Simulation summary

Task: estimate the DFT-PBEsol result for HfTa<sub>2</sub>Nb<sub>2</sub>N<sub>5</sub> in I4mm ((001)-plane biaxial strain: +1.5%) (remark: doubtful).
Answer: shortest N nearest-neighbour distance 2.133 Å

Q: What does DFT-r2SCAN give for corundum vanadium sesquioxide (remark: doubtful: the cells may be in different spin or electronic states, so their differences needn't come from the stated change)?
A: The density of states within about 0.2 eV of the Fermi energy is 0.522 states/eV per atom, the spin polarization near the Fermi level is 36.91 % and the highest spin magnetic moment among all atomic sites is 1.232 Bohr magnetons.
In experiments on V2O3 (R-3c), the ordered moment is 1.2 μB (for V).

Q: What does MACE-MPA-0 (machine-learned potential) give for Li2IrFeO4 in R-3m (at 6 GPa)?
A: The volume per atom is 9.4 Å^3/atom.

Task: estimate the DFT-r2SCAN result for strontium diazenide (SrN<sub>2</sub>) in I4/mmm (remark: without LO-TO splitting).
Answer: highest-frequency Γ mode without LO–TO splitting 1583 cm^-1

Task: estimate the DFT-PBEsol result for TaZr2C3 in I4/mmm.
Answer: volume per atom 12.1 Å^3/atom

Q: What does DFT-PBEsol give for sylvite (potassium chloride)?
A: The calculated minimum vertical band gap is 5.092 eV.
When it is measured, the band gap is 8.4 eV (rocksalt).

Task: estimate the RPBE result for a 2D form of WMoTe<sub>4</sub> (-0.8% in-plane biaxial strain).
Answer: E<sub>vac</sub> − E<sub>CBM</sub> 3.60 eV

Q: What does CHGNet 0.3.0+D3(BJ) (machine-learned potential) give for Cd₂SeSO₈ in Amm2 ((001) plane strained biaxially by +1.6%, remaining dimensions unchanged)?
A: The strain-induced change in total energy is 3.113 meV atom⁻¹ and the mean in-plane normal stress in the tension-positive convention is 2.161 GPa.

Q: What does AM05 give for Ge<sub>4</sub>SiC<sub>3</sub> in P3m1?
A: The density of states within about 0.2 eV of the Fermi energy is 0.268 states/eV per atom.

Q: What does DFT-r2SCAN give for VSe<sub>4</sub> in C2/c (remark: doubtful: it includes the strain energy of another functional's geometry)?
A: The formation energy from the elements is -0.47 eV per atom.

Q: What does DFT (LDA) give for Ba2InSbSe5 in Cmc21 (+3% biaxial strain in the (001) plane, other dimensions held)?
A: The calculated VBM–CBM gap is 0.54 eV.
Experimentally, unstrained Ba2InSbSe5 (Cmc21) has a band gap of 1.92 eV (powder).

Q: What does SevenNet-0 (machine-learned potential) give for CoAu<sub>2</sub>Cu in C2/m?
A: The formation energy from the elements is 0.21 eV per atom.

Task: estimate the PBE+D3 result for Ba<sub>2</sub>AgSb in Fm-3m ((001)-plane biaxial strain: +3%) (remark: doubtful; without LO-TO splitting).
Answer: highest-frequency Γ mode without LO–TO splitting 107 cm^-1

Q: What does DFT-PBE give for Re<sub>3</sub>B in Cmcm (ε_[010] = +3%, uniaxial)?
A: The unit-cell parameter a is 2.879 Å, the lattice parameter b is 9.677 Å, the c-axis length is 7.268 Å, the density is 18.68 g cm⁻³, the average nearest-neighbour interatomic distance is 2.255 Å and the shortest Re nearest-neighbour distance is 2.242 Å.
As measured, Re3B (Cmcm) has a = 2.89, b = 9.313, c = 7.258 Å (diffraction, on the paper's own axes). As measured, unstrained Re3B (Cmcm) has a density of 19.66 g/cm³ (X-ray density).

Task: estimate the DFT (LDA) result for TlGeI<sub>3</sub> in R3m (ε_[0001] = +1.6%, uniaxial).
Answer: directionally averaged hole effective mass (harmonic mean) 0.283 mₑ

Q: What does SevenNet-0 (machine-learned potential) give for Mg<sub>2</sub>Cd<sub>3</sub>Zn<sub>3</sub>O<sub>8</sub> in P3m1 ((11-20)-plane biaxial strain: -1.2%)?
A: The volume per atom is 13.9 Å^3/atom.